First-principles data

[optB88-vdW] bcc elemental iron in Im-3m, #229: total magnetic moment per atom = 2.13 μ_B/atom; vs experimental value: saturation moment per atom 2.22 μB (ground state)
[DFT (PBE)] LaCrGe3 in P63/mmc, #194: total magnetic moment per atom = 0.26 μ_B/atom; vs experimental value: saturation moment per atom 0.25 μB (hexagonal)
[LDA+U] Nd3Tl in Pm-3m: total magnetic moment per atom = 2.58 μ_B/atom
[r2SCAN meta-GGA] CoPd in P-6m2, #187: total magnetic moment per atom = 1.15 μ_B/atom; vs experimental value: CoPd (Fm-3m): saturation moment per atom 1.16 μB (extrapolated to 0 K and infinite field, magnetic induction)
[DFT-LDA] PtReS3Se in P3m1, #156: total magnetic moment per atom = 0.00 μ_B/atom
[r2SCAN meta-GGA] IrMn3F12 in Im-3m: total magnetic moment per atom = 0.75 μ_B/atom
[rVV10] ReW3Se4Te4 in P3m1: total magnetic moment per atom = 0.06 μ_B/atom
[DFT-LDA] FeGa in Pm-3m, #221: total magnetic moment per atom = 0.31 μ_B/atom
[HSE03] HfVO4 in P21, #4: total magnetic moment per atom = 0.17 μ_B/atom
[DFT (PBEsol)] Li2Mn3GaO8 in R-3m, #166, applied [11-20]–[0001] shear of +0.75%: total magnetic moment per atom = 0.57 μ_B/atom
[PBE+U] YMn4Ni3O12 in Im-3: total magnetic moment per atom = 0.35 μ_B/atom
[PBE+U] Mg2CrP2O9 in Iba2, #45: total magnetic moment per atom = 0.14 μ_B/atom
[PBE+U] EuPdIn4 in Cmcm, #63: total magnetic moment per atom = 0.00 μ_B/atom
[r2SCAN meta-GGA] Hf2NbCr2C5 in R3m, #160, spin-polarized, FM: total magnetic moment per atom = 0.37 μ_B/atom
[vdW-DF-cx] MnFeCo in P3m1, +2.4% uniaxial strain along [11-20] (remark: doubtful): total magnetic moment per atom = 0.09 μ_B/atom
[HSE06 hybrid DFT] CuGe2Pb3O6 in P4mm, #99 (remark: doubtful: a missing or small moment may come from starting with too little spin, or none): total magnetic moment per atom = 0.00 μ_B/atom
[DFT (PBEsol)] EuIn2As2 in P63/mmc, #194, uniaxial [1-100] strain of +2%: total magnetic moment per atom = 1.40 μ_B/atom; vs experimental value: unstrained EuIn2As2 (P63/mmc): saturation moment per atom 1.38 μB (single crystal, in a saturating field, 2 K, magnetization isotherm)
[DFT (PBE)] Na7MnAs4 in P-42m, at 1 GPa: total magnetic moment per atom = 0.17 μ_B/atom
[DFT-LDA] Ba2FeTaO6 in P4/mmm, +4.5% shear strain between [001] and [110]: total magnetic moment per atom = 0.32 μ_B/atom
[DFT (PBE)] ScBiRu2O6 in R3: total magnetic moment per atom = 0.20 μ_B/atom
[DFT (PBEsol)] Ti4Ru5Ni in P4/mmm, #123, -1% equibiaxial strain in (110): total magnetic moment per atom = 0.12 μ_B/atom
[RPBE] Ti2RuFeO6 in R3, #146: total magnetic moment per atom = 0.40 μ_B/atom
[PBE+U] MnCu6Fe2F18 in P321, #150: total magnetic moment per atom = 0.41 μ_B/atom
[DFT-LDA] MnPd2 in Pnma, +2% biaxial strain in the (001) plane: total magnetic moment per atom = 0.00 μ_B/atom